According to SCAN+rVV10, Sr3PBr3 (Pm-3m) has a harmonic mean of the directional hole effective masses of 0.440 mₑ.
At the MS2 level, MgZr2Ga intermetallic (P4/mmm) shows a ΔH_f of -0.29 eV/atom.
At the DFT-PBEsol level, Ta3Te4 (P63/m) shows a lowest zone-center optical phonon frequency (negative if imaginary) of 50.69 1/cm.
According to DFT (LDA), NbSnS2Se2 (P-6m2) (at 1 gigapascals) has a lowest zone-center optical phonon frequency (negative if imaginary) of 44.41 1/cm.
According to r2SCAN+D4, Mg3ZnSe4 (Amm2) (-1% biaxial strain in the (010) plane) has an ε_∞ (isotropic average) of 4.502 and a directionally averaged long-wavelength refractive index of 2.122.
According to DFT (LDA), Hg2SeS (P-4m2) has a V/N of 25.8 Å³/atom.
According to MS1, barium strontium calcium oxide (BaSrCa2O8) (C2/m) (remark: doubtful) has a harmonic mean of the directional hole effective masses of 2.562 mₑ.
According to DFT-PBEsol, La3Bi6SbAs2 (C2/m) has an average distance between Sb and its 12 nearest neighbours of 3.432 Å and an average distance between As and its 12 nearest neighbours of 3.402 Å.
According to HSE12s, Ti2PdAl3 intermetallic (R-3m) has a lowest zone-center optical phonon frequency (negative if imaginary) of 113.1 1/cm.
At the optB86b-vdW level, LiNi intermetallic (R-3m) (remark: doubtful: the average over energy may be far from the value at the Fermi level itself, and can even change the other way) shows a N(E) within ~0.2 eV of E_F of 0.891 states/eV per atom.
According to PET-OMAD-S (machine-learned potential), Ag2HgSnSSe3 (Cm) has a lowest zone-center optical phonon frequency (negative if imaginary) of 23.15 1/cm.
According to HSE06+D3(BJ), BiScO3 (R-3) has a V/N of 13.2 Å³/atom. As measured, BiScO3 (C2) has a volume of 13.73 Å³/atom (diffraction).
According to PET-OMAD-S (machine-learned potential), barium copper silicide (Ba2CuSi) (R3m) has an elastic stiffness constant C11 of 51.22 GPa, an elastic stiffness constant C12 of 4.69 GPa, an elastic stiffness constant C13 of 0.00 GPa, an elastic stiffness constant C33 of 0.07 GPa and an elastic stiffness constant C44 of -0.02 GPa.
At the SOGGA11 level, CaAuZn3 intermetallic (I4mm) (remark: without LO-TO splitting) shows a highest optical phonon frequency at Γ of 173 1/cm.
According to DFT-PBEsol, Ga3AlN3As (Pm) (on the lattice of In3AlN3As) has a N(E) within ~0.2 eV of E_F of 0.092 states/eV per atom.
At the rVV10 level, TiSeTe (P6_3mc) shows a lowest zone-center optical phonon frequency (negative if imaginary) of 15.17 1/cm.
According to hybrid DFT (HSE06), titanium niobium vanadium nitride (Ti2NbV3N6) (R3) has a N(E) within ~0.4 eV of E_F of 0.373 states/eV per atom.
At the DFT (r2SCAN) level, Ba2Au3Ga intermetallic (Pmm2) shows a ΔH_f of -0.75 eV/atom.
According to HISS, LuScB4 (Pmmm) has a V/N of 10.5 Å³/atom.
According to SevenNet-0+D3(BJ) (machine-learned potential), strontium actinium aluminum oxide (SrAcAlO4) (I4mm) has an elastic stiffness constant C44 of 68.25 GPa, a Hill-averaged Poisson ratio of 0.288, a longitudinal sound speed in the polycrystalline material of 5.752 km s⁻¹, a transverse sound velocity v_t of the polycrystalline aggregate of 3.139 km s⁻¹ and an elastic Debye temperature θ_D of 442.7 K.
According to DFT (r2SCAN), Mg5ZnTe6 (P-31m) (-2% uniaxial strain along [0001]) has a lowest zone-center optical phonon frequency (negative if imaginary) of 46.93 1/cm.
At the vdW-DF3-opt2 level, chalcopyrite MgSnAs2 (I-42d) shows a V/N of 28.1 Å³/atom.
According to SG4, CdSiCl6 (R-3) has an effective mass of electrons of 0.47 mₑ.
According to rVV10, In2Al4P3Sb3 (P3m1) has a V/N of 27.6 Å³/atom.